Q: What does r2SCAN+rVV10 give for NbAs3O8 (Pc, No. 7)?
A: The magnetic moment is 0.00 μB/atom.

Q: What does r²SCAN give for TlAgCd2Se4 (Cm, No. 8)?
A: The magnetic moment is 0.00 μB/atom.

Q: What does r2SCANh give for Na2OsO4 (P-62m, No. 189)?
A: The magnetic moment is 0.00 μB/atom.

Q: What does r²SCAN give for RhCu7 (Fm-3m, No. 225)?
A: The magnetic moment is 0.00 μB/atom.

Task: estimate the r²SCAN result for Sm2Bi2Ti3O12 (I4/mmm) (remark: 4f moments left out).
Answer: magnetic moment 0.00 μB/atom

Task: estimate the r2SCAN+U result for melilite Sr2CoGe2O7.
Answer: magnetic moment 0.00 μB/atom
Experiment gives it a saturation moment per atom of 0.275 μB (in a saturating field, along c, 1.4 K, pulsed-field magnetization).

Task: estimate the r²SCAN result for Pu2Si3 (Fmmm, No. 69).
Answer: magnetic moment 0.00 μB/atom

Q: What does r²SCAN give for BaB4O7 (Pnma)?
A: The magnetic moment is 0.00 μB/atom.

Task: estimate the r²SCAN result for MgRuF6 (R-3, No. 148) (remark: the magnetic order is undecided).
Answer: magnetic moment 0.00 μB/atom

Q: What does r²SCAN give for Na2PdH2 (I4/mmm, No. 139)?
A: The magnetic moment is 0.00 μB/atom.

Task: estimate the r2SCAN+rVV10 result for In2TeSe (P-6m2, No. 187).
Answer: magnetic moment 0.00 μB/atom

Task: estimate the r²SCAN result for Ba2FeWO6 double perovskite (Fm-3m, No. 225).
Answer: magnetic moment 0.40 μB/atom

Task: estimate the r2SCAN+U result for Fe4O5 (Cmcm).
Answer: magnetic moment 0.00 μB/atom

Q: What does PBEsol give for Ni3C (R-3c, No. 167)?
A: The magnetic moment is 0.00 μB/atom.

Q: What does PBEsol give for PdSbSe (P213, No. 198)?
A: The magnetic moment is 0.00 μB/atom.

Task: estimate the HSE06 result for rocksalt GaN.
Answer: magnetic moment 0.00 μB/atom

Q: What does r2SCAN+U give for Ti2V(PO4)3 (R-3c, No. 167) (remark: the magnetic order is undecided)?
A: The magnetic moment is 0.11 μB/atom.

Task: estimate the r²SCAN result for SrC4O4 (I4/mcm, No. 140).
Answer: magnetic moment 0.00 μB/atom

Q: What does r²SCAN give for ScTi2N (Cmmm, No. 65)?
A: The magnetic moment is 0.00 μB/atom.

Q: What does r2SCAN+rVV10 give for Zn4SeS3 (Pmm2, No. 25)?
A: The magnetic moment is 0.00 μB/atom.

Task: estimate the r²SCAN result for Ga2Si2O7 (C2/c, No. 15).
Answer: magnetic moment 0.00 μB/atom

Task: estimate the r²SCAN result for La4IrAl (F-43m, No. 216) (remark: the magnetic order is undecided).
Answer: magnetic moment 0.07 μB/atom

Task: estimate the HSE06 result for CuMg2GaS4 (Pmn21, No. 31).
Answer: magnetic moment 0.00 μB/atom

Q: What does r²SCAN give for K3Sr2SbO6 (C2/m, No. 12)?
A: The magnetic moment is 0.00 μB/atom.